Q: What does r2SCAN+rVV10 give for trigonal GeC$_{3}$F (No. 164)?
A: The volume is 15 Å³ per atom.

Task: estimate the r2SCAN result for orthorhombic InTaO$_{4}$ (No. 18).
Answer: density 8.20 g/cm³ and cohesive energy 6.18 eV/atom

Task: estimate the r2SCAN+D4 result for monoclinic TeCl (No. 12).
Answer: energy of formation -0.5 eV per atom

Task: estimate the r2SCAN result for PaOsP (P-3m1).
Answer: volume 18 Å³ per atom

Task: estimate the r2SCAN result for orthorhombic SrMgBiSb (No. 62).
Answer: volume 31 Å³ per atom

Task: estimate the r2SCAN+U result for orthorhombic KFeO$_{2}$ (No. 19).
Answer: volume 16 Å³ per atom
Experimentally, KFeO2 (Pbca) has a volume of 15.55 Å³/atom (diffraction).

Task: estimate the r2SCAN result for orthorhombic Ba$_{3}$In$_{2}$Sn$_{2}$ (No. 51).
Answer: net moment 0.0 μB per atom

Q: What does r2SCAN+rVV10 give for tetragonal CoO$_{2}$ (No. 87)?
A: The volume is 10 Å³ per atom.
In the lab, CoO2 (Cm) shows a volume of 10.12 Å³/atom (diffraction).